DFT results

At the GGA-PBEsol level, Zr4NS (100) [I41md, tetragonal] (7.9 Å film) shows an electronic density of states near the Fermi level (within about 0.2 eV) of 0.975 states/eV per atom.

At the LDA level, a Rb substitutional on Cs (next to 2 Cs and 8 I) in Cs3LaI6 [P42/m, tetragonal] (1 in 12) (remark: doubtful: it includes the strain energy of another functional's geometry) shows a substitution energy E_sub of 0.2 eV.

According to LDA, FeNi3Ga12 [Amm2, orthorhombic] has an electronic density of states near the Fermi level (within about 0.4 eV) of 0.371 states/eV per atom.

At the HSE level, LiCaMgSiN3 [C2/m, monoclinic] shows a theoretical maximum gap around the Fermi energy of 4.206 eV and a theoretical energy gap between occupied and unoccupied states of 4.206 eV. When LiCaMgSiN3 (C2/m) is measured, the band gap is 4.6 eV (powder, doped, UV/vis reflectance edge).

At the optB88-vdW level, PdAuSnBi [P3m1, trigonal] shows an electronic density of states near the Fermi level (within about 0.4 eV) of 0.456 states/eV per atom.

At the HSE level, FrAgS (100) [Cmcm, orthorhombic] (10.7 Å film) shows a conduction band minimum below the vacuum level of 2.0 eV.

According to r²SCAN, YScAuAg (110) [P4mm, tetragonal] (9.7 Å film) has a workfunction of 3.4 eV.

According to HSE, TiSn3S4Se4 [C2, monoclinic] has a theoretical maximum gap around the Fermi energy of 0.891 eV and a theoretical energy gap between occupied and unoccupied states of 0.891 eV.

At the HISS level, a neutral Te vacancy (site 2 of 5) in Cd5ZnSTe5 [Pmm2] (24-atom cell) shows a theoretical maximum gap around the Fermi energy of 1.590 eV and a theoretical energy gap between occupied and unoccupied states of 1.590 eV.

According to GGA-PBEsol, C15 TiCo2 [Fd-3m] has a magnetic moment of 0.0 μB/atom.

At the HSE12s level, a slab cut parallel to the (11-20) plane of HgBiAs (about 8 Å thick) (remark: doubtful: this k-mesh is coarse for a metal) shows a VBM depth below vacuum of 4.6 eV.

At the r²SCAN+SOC level, the neutral Al vacancy (site 6 of 6) in Al3NP2 [P3m1, trigonal] (48-atom cell) (remark: doubtful: the moment doesn't fit the electron count, so bands are partly filled on this k-mesh) shows a total spin moment per cell of 1.985 μB, a largest atomic spin magnetic moment of 0.438 μB and a max. abs. orbital moment on a single atom of 0.000 μB.

According to r²SCAN, InYZn [P-62m, hexagonal] has a volume of 22 A^3/atom.

At the rVV10 level, SnGeSTe [Pm, monoclinic] shows a ΔHf of -0.3 eV per atom.

At the rSCAN level, Nb2Mo2AlC3 [P63/mmc, hexagonal] shows an electronic density of states near the Fermi level (within about 0.4 eV) of 0.448 states/eV per atom.

According to GGA-PBEsol, Be2Zn2TeS3 [Cm, monoclinic] (remark: doubtful) has a relative permittivity εr (electronic contribution, averaged over directions) of 6.582 and a directionally averaged long-wavelength refractive index of 2.566.